Calculated properties

We ran LAK on monoclinic Ni2 Pd1 Pt1 Si4 (Pm) ((010) biaxial strain, ε = -2%) and found that its calculated energy band gap is 0.0 eV. When Y3Si6N11 (P4bm) (-1.5% biaxial strain in the (110) plane) is calculated with GGA-PBEsol, the calculated energy band gap is 3.0 eV. When trigonal As1 In2 P1 (P3m1) ((0001) biaxial strain, ε = +1%) is calculated with HSEsol, the calculated energy band gap is 0.6 eV. Experimentally, Cd1 O4 Zn3 (alloy, P63mc) has a band gap of 2.46 eV (film, near-band-edge luminescence). When monoclinic Cd1 O4 Zn3 (Pm) ((001) biaxial strain, ε = +3%) is calculated with BLYP, the calculated energy band gap is 0.3 eV.